With hybrid DFT (HSE06), we obtain for beta-PdCl2 (R-3) a calculated least direct gap of 2.63 eV.

Calculations on FeTeI (Pmn21) with r2SCAN+rVV10 yield a density of 5.13 g/cm³, an energy above competing phases of 129 meV/atom and a cohesive energy of 3.06 eV/atom.

Calculations on U2Ta3Si4 (P21/c) with DFT-PBE yield a formation energy of -0.52 eV/atom.

Calculations on YbBe2 (Fd-3m) with DFT (r2SCAN) yield a shear modulus of 57 GPa and a Young's modulus of 134 GPa.

Calculations on Ag2LaAlS4 (I-42m) with hybrid DFT (HSE06) yield a calculated band gap of 1.22 eV.

With DFT-PBE, we obtain for HfPtSi (F-43m) a volume of 19.0 Å³/atom. Experiment gives HfPtSi (Pnma) a volume of 15.91 Å³/atom (diffraction).

With a learned potential, at 300 K with vibrations, on a structure that the potential relaxed and DFT didn't, we obtain for KSi2N3 (Cmc21) a volume at 300 K with vibrations by a learned potential of 11.20 Å³ per atom.

With rev-vdW-DF2, we obtain for CsSnF3 (Cmcm) a volume of 23.8 Å³/atom. Experiment gives CsSnF3 (P21/c) a volume of 22.72 Å³/atom (296 K, diffraction).

With the RPA on the volume (on PBEsol's orbitals), we obtain for NaCuAl2O4 (P-3m1) a volume by the RPA of 9.84 Å³ per atom.

With DFT-PBE, we obtain for Li2VSb (I4/mmm) a formation energy of -0.02 eV/atom.

With DFT (r2SCAN), we obtain for LuCu4In (F-43m) a density of 10.07 g/cm³, an energy above competing phases of -60 meV/atom, a cohesive energy of 4.03 eV/atom and a states at Fermi level of 0.09 per eV per atom.

Calculations on VO(OH) (Pnma) with r2SCAN+U yield a density of 3.96 g/cm³ and an energy above competing phases of -13 meV/atom. In experiments on it, the density is 4 g/cm³ (montroseite).

With DFT (r2SCAN), we obtain for 1:2 ordered perovskite Ba3MgNb2O9 a magnetic moment of 0.00 μB/atom.

With DFT (r2SCAN), we obtain for Ni3PbBiS2 (R-3m) a volume of 18.0 Å³/atom.

Calculations on BaMgSi (P4/nmm) with DFT-PBE yield a shear modulus of 24 GPa and a Young's modulus of 59 GPa.

With PET-MAD corrected by r2SCAN, we obtain for LuCuMo2O8 (P-1) (temperature: 1200) a size of the mean linear thermal expansion from 300 to 1200 K of 12.0 10⁻⁶/K.

With DFT (r2SCAN), we obtain for Li2Ge2Se5 (C2) a Bader charge of Se of -0.77 e.

Calculations on CaTi4O9 (P4/m) with DFT (r2SCAN) yield a magnetic moment of 0.00 μB/atom.

With r2SCAN+U, we obtain for tetragonal SrCrO3 (P4/mmm) a formation energy of -2.62 eV/atom.

Calculations on Tb2HfB6 (P6/mmm) with DFT-PBE yield a bulk modulus of 188 GPa.

With r2SCAN+U, we obtain for Ca2CoO4 (P21/c) a formation energy of -2.29 eV/atom.

Calculations on Ti2Co4CdSn (R-3m) with DFT (r2SCAN) yield a volume of 13.9 Å³/atom.

With r2SCAN+U, we obtain for NiFeO(AsO4) (P4122) a magnetic moment of 0.00 μB/atom.

Calculations on MnOs2B2 (P4/mbm) with DFT (r2SCAN) yield a largest atomic moment of 3.42 μB, a magnetisation of 0.00 T, a size of the spin polarisation at Fermi level of 0.0 % and a lead of parallel spins over the best other order of -132 meV per magnetic atom.

With DFT (r2SCAN), we obtain for YMnAl (P-62m) a density of 4.40 g/cm³, an energy above competing phases of 56 meV/atom, a cohesive energy of 3.97 eV/atom and a states at Fermi level of 0.30 per eV per atom.

With r2SCANh, we obtain for Na2MnO2 (Immm) a calculated band gap of 1.90 eV.

Calculations on TiMn4ZnGa2 (I41/amd) with DFT-PBEsol yield a density of 7.84 g/cm³ and a states at Fermi level of 0.77 per eV per atom.

Calculations on Rb2MnTe2 (Ibam) with DFT (r2SCAN) yield a magnetic moment of 0.00 μB/atom.

With PBE0, we obtain for Li2BeOF2 (Cmc21) a formation energy of -2.90 eV/atom.

With DFT-PBE, we obtain for HfPtAl (Pnma) a volume of 17.7 Å³/atom.

Calculations on Rb2VF6 (I4/mmm) with r2SCAN+U yield a density of 3.60 g/cm³ and an energy above competing phases of 12 meV/atom.

With r2SCAN+U+rVV10, we obtain for TiBr2 (P-3m1) a magnetic moment of 0.00 μB/atom.